{"formula": "BaS", "sg": "Pm3̄m, no. 221", "experiment": "BaS (NaCl type, Fm-3m): smallest direct gap 3.94 eV (single crystal, 2 K, direct gap at X point)", "xc": "DD-r2SCANH", "computed minimum direct band gap [eV]": 2.903}
{"formula": "InGa3Al4As8", "sg": "C2", "xc": "HSE", "conduction-band effective mass [m_0]": 0.14}
{"formula": "NiAgAl₂", "sg": "Imm2, no. 44", "xc": "r²SCAN", "volume per atom [Å³ per atom]": 14.2}
{"formula": "Y₃Cr₅O₁₂", "sg": "Ia3̄d, no. 230", "xc": "GGA-PBEsol", "net magnetization [μB per atom]": 0.75}
{"formula": "SrO2", "sg": "C2/c", "case": "+0.75% shear strain between [010] and [001]", "xc": "MS-B86bl", "remark": "doubtful: the differences between the cells may be largely numerical noise or rounding", "orientationally averaged effective hole mass (harmonic average) [m_0]": 1.724}
{"formula": "Sr₂NbN₃", "sg": "C2/c, no. 15", "case": "+1% biaxial strain in the (001) plane", "xc": "SevenNet-0+D3(BJ) (machine-learned potential)", "elastic strain energy [meV/atom]": 1.313, "average in-plane stress (σ_xx + σ_yy)/2 (tensile > 0) [GPa]": 1.193}
{"formula": "MnAl2", "sg": "P4/mmm", "case": "spins parallel", "xc": "HSE", "remark": "doubtful", "net magnetization [μB per atom]": 0.72}
{"formula": "CrSi", "sg": "P2₁3, no. 198", "case": "-1.5% biaxial strain in the (111) plane", "experiment": "unstrained CrSi (P213): volume 12.33 Å³/atom (diffraction)", "xc": "GGA-PBEsol", "volume per atom [Å³ per atom]": 11.5}